Computed values

HLE16 gives monoclinic Sn2ZnO3 (space group P2_1/m) a calculated E_g (direct) of 1.991 eV.
When LaHfNO2 (Pnma) at ambient pressure is measured, the band gap is 3.35 eV. r²SCAN predicts that orthorhombic LaHfNO2 (space group Imma) (pressurized to 2.5 GPa) has a calculated E_g (direct) of 2.724 eV.
TASK gives orthorhombic Ba4YSbO8 (space group Cmmm) a calculated E_g (direct) of 4.892 eV.
HSE12s gives orthorhombic Ca2LaCuSe4 (space group Cmmm) a calculated E_g (direct) of 2.664 eV.
Experiment gives unstrained CuAlSe2 (I-42d) a band gap of 2.72 eV (298 K, direct). r²SCAN0 predicts that chalcopyrite CuAlSe2 (space group I-42d) (+1% [001] uniaxial strain, lateral dimensions fixed) has a calculated E_g (direct) of 3.217 eV.
GW (G0W0@PBE) predicts that CO2 (space group Pbcn) has a calculated E_g (direct) of 10.32 eV.
HSE06 gives rhombohedral AgBiSe2 (space group R-3m) (at 1.5 GPa) a calculated E_g (direct) of 1.491 eV and a median of the energy distribution of optical transitions of 3.204 eV.
HSE06+D3(BJ) predicts that monoclinic C8H12 (space group C2/c) (pressurized to 2 GPa) has a calculated E_g (direct) of 7.316 eV and a reciprocal of the direction-averaged inverse hole effective mass of 4.332 m_0.
HSEsol predicts that monoclinic IrN2 (space group P2_1/c) (-2.25% equibiaxial strain in (100), other strain components zero) has a calculated E_g (direct) of 1.826 eV.
HSE06+D3(BJ) gives C2H4O2SSe (space group Pc) (at 1.5 GPa) a calculated E_g (direct) of 4.435 eV and a reciprocal of the direction-averaged inverse hole effective mass of 1.345 m_0.
PBEsol0 gives YBiO4 (space group I41/amd) a calculated E_g (direct) of 3.121 eV.
HSEsol gives monoclinic Cd3Zn3S2Se4 (space group Cm) a calculated E_g (direct) of 1.887 eV.
r²SCAN gives monoclinic ZnPbHg6S8 (space group Pm) a calculated E_g (direct) of 0.953 eV.
HSE06+D3 predicts that CClN (space group I4mm) (at 4 GPa) has a calculated E_g (direct) of 6.020 eV.
LDA gives orthorhombic SrCdH4F8 (space group F222) a calculated E_g (direct) of 5.353 eV.
HSE06 predicts that rhombohedral MgSc2HfO6 (space group R-3) has a calculated E_g (direct) of 6.571 eV and a reciprocal of the direction-averaged inverse hole effective mass of 2.695 m_0.
HSE06 gives rhombohedral Mg2YSbO6 (space group R3) a calculated E_g (direct) of 5.568 eV and a reciprocal of the direction-averaged inverse hole effective mass of 3.348 m_0.
MS2 gives hexagonal CsY2TlTe4 (space group P-6m2) a calculated E_g (direct) of 2.133 eV.
r²SCAN+SOC gives monoclinic La2SiO5 (space group C2/c) (under biaxial strain of +1.5% in the (001) plane) a calculated E_g (direct) of 4.485 eV.
B3PW91 gives monoclinic W2Mo2Se3Te5 (space group Cm) (pressurized to 2 GPa) a calculated E_g (direct) of 1.858 eV.
r²SCAN predicts that InTaO4 (space group Cmcm) has a calculated E_g (direct) of 3.990 eV.
HSE06 predicts that rhombohedral Sr2BiSbO6 (space group R-3) (lattice parameters set to Ca2BiSbO6 values) has a calculated E_g (direct) of 4.245 eV and a median of the energy distribution of optical transitions of 9.541 eV.
MN12-SX gives trigonal Sr3Cu2Zn2As4 (space group P-3m1) a calculated E_g (direct) of 0.476 eV.
r²SCAN gives tetragonal SbSeO (space group I4/mmm) (remark: doubtful: the gap is so narrow that the bands may be crossed or inverted) a calculated E_g (direct) of 0.238 eV.